Task: estimate the HSE12s result for Hf2ZrTaTi8 (C2/m).
Answer: mean atomic volume 18.7 Å^3/atom

Task: estimate the r²SCAN+rVV10 result for PbMgP<sub>2</sub>O<sub>8</sub> (C2/m, No. 12).
Answer: mean atomic volume 11.7 Å^3/atom

Task: estimate the rVV10 result for W2TiMoTe8 (P-6m2) (+1.5% [11-20] uniaxial strain).
Answer: mean atomic volume 27.2 Å^3/atom

Task: estimate the rSCAN result for Sc2Al3 (P4/m).
Answer: mean atomic volume 18.7 Å^3/atom

Task: estimate the r²SCAN-L result for rocksalt TiC (Fm-3m, No. 225).
Answer: mean atomic volume 10.2 Å^3/atom
Measurements on it find a volume of 10.13 Å³/atom (diffraction).

Q: What does SCAN+rVV10 give for Si3Ge2Sn (P3m1) (-0.8% uniaxial strain along [0001])?
A: The mean atomic volume is 22.7 Å^3/atom.

Task: estimate the hybrid DFT (HSE06) result for NaCl-type GaTe (-2% uniaxial strain along [111]).
Answer: mean atomic volume 25.1 Å^3/atom
In the lab, unstrained GaTe (C2/m) shows a volume of 29.94 Å³/atom (diffraction).

Task: estimate the r²SCAN+SOC result for Ag<sub>2</sub>GeTe<sub>3</sub> (Cmc2<sub>1</sub>, No. 36).
Answer: mean atomic volume 31.5 Å^3/atom